Ga<sub>2</sub>YLaO<sub>6</sub> (P4/mmm, #123), external pressure of 2 GPa
functional: DFT-PBEsol
a-axis lattice constant: 3.815 angstrom
unit-cell parameter c: 7.623 angstrom
mass per unit volume: 6.933 g/cm3
average distance from each atom to its closest neighbor: 2.056 angstrom
minimum distance from O to its nearest neighbors: 1.881 angstrom
largest O–ligand distance in the first coordination shell: 1.930 angstrom

Sn<sub>2</sub>ScNaO<sub>6</sub> (I-42m, #121)
functional: DFT-PBE
a-axis lattice constant: 5.540 angstrom
unit-cell parameter c: 8.129 angstrom
mass per unit volume: 5.344 g/cm3
average distance from each atom to its closest neighbor: 2.132 angstrom

Ag<sub>5</sub>Cl<sub>4</sub>Br (C2/m, #12), (001)-plane biaxial strain: -3%
functional: DFT-PBEsol
a-axis lattice constant: 12.47 angstrom
lattice parameter b: 3.776 angstrom
unit-cell parameter c: 9.972 angstrom
mass per unit volume: 6.202 g/cm3
average distance from each atom to its closest neighbor: 2.692 angstrom
minimum distance from Br to its nearest neighbors: 2.781 angstrom

2H-WSe<sub>2</sub> (P6<sub>3</sub>/mmc, #194), (0001)-plane biaxial strain: +3%
functional: PBE+D3(BJ)
a-axis lattice constant: 3.379 angstrom
unit-cell parameter c: 12.65 angstrom
mass per unit volume: 9.075 g/cm3
average distance from each atom to its closest neighbor: 2.555 angstrom
minimum distance from Se to its nearest neighbors: 2.555 angstrom
largest Se–ligand distance in the first coordination shell: 2.555 angstrom
experimental value: unstrained WSe2 (2H hexagonal, P63/mmc): a = 3.282, c = 12.96 Å (quoted from earlier work); unstrained WSe2 (2H, P63/mmc): density = 9.35 g/cm³

Ga2AsSb (Pmc21), -2% uniaxial strain along [100]
functional: DFT-PBE
a-axis lattice constant: 4.138 angstrom
lattice parameter b: 7.344 angstrom
unit-cell parameter c: 6.967 angstrom
mass per unit volume: 5.272 g/cm3
average distance from each atom to its closest neighbor: 2.534 angstrom
minimum distance from As to its nearest neighbors: 2.493 angstrom

CdZn2Sn (F-43m)
functional: DFT-PBEsol
a-axis lattice constant: 6.819 angstrom
mass per unit volume: 7.582 g/cm3
average distance from each atom to its closest neighbor: 2.953 angstrom

CuLaRbO<sub>3</sub> (Imm2, #44), external pressure of 2 GPa
functional: DFT-PBEsol
a-axis lattice constant: 3.625 angstrom
lattice parameter b: 4.025 angstrom
unit-cell parameter c: 12.27 angstrom
mass per unit volume: 6.231 g/cm3
average distance from each atom to its closest neighbor: 2.096 angstrom
minimum distance from La to its nearest neighbors: 2.226 angstrom

CdZnSe<sub>2</sub> (P3m1, #156), (0001)-plane biaxial strain: +2.4%
functional: DFT-PBE
a-axis lattice constant: 4.299 angstrom
unit-cell parameter c: 13.66 angstrom
mass per unit volume: 5.099 g/cm3
average distance from each atom to its closest neighbor: 2.564 angstrom
minimum distance from Zn to its nearest neighbors: 2.485 angstrom
largest Zn–ligand distance in the first coordination shell: 2.584 angstrom

SmNiSn4 (Cmcm)
functional: DFT-PBE
a-axis lattice constant: 4.274 angstrom
lattice parameter b: 20.89 angstrom
unit-cell parameter c: 6.486 angstrom

TiWSi<sub>2</sub> (Pmc2<sub>1</sub>, #26), (001)-plane biaxial strain: +3%
functional: DFT-PBEsol
a-axis lattice constant: 4.042 angstrom
lattice parameter b: 4.961 angstrom
unit-cell parameter c: 5.829 angstrom
mass per unit volume: 8.181 g/cm3
average distance from each atom to its closest neighbor: 2.554 angstrom
minimum distance from Ti to its nearest neighbors: 2.560 angstrom

AlIn<sub>4</sub>P<sub>3</sub>As<sub>2</sub> (R3m, #160), (0001)-plane biaxial strain: -1.6%
functional: DFT-PBE
a-axis lattice constant: 4.146 angstrom
unit-cell parameter c: 52.05 angstrom
mass per unit volume: 4.688 g/cm3
average distance from each atom to its closest neighbor: 2.522 angstrom
minimum distance from P to its nearest neighbors: 2.375 angstrom
largest P–ligand distance in the first coordination shell: 2.572 angstrom

Sn<sub>4</sub>Cu<sub>2</sub>AuCo (P3m1, #156), uniaxial strain ∥ [11-20]: -1%
functional: DFT-PBE
a-axis lattice constant: 4.135 angstrom
unit-cell parameter c: 10.66 angstrom
mass per unit volume: 9.092 g/cm3
average distance from each atom to its closest neighbor: 2.629 angstrom
minimum distance from Co to its nearest neighbors: 2.530 angstrom
largest Co–ligand distance in the first coordination shell: 2.709 angstrom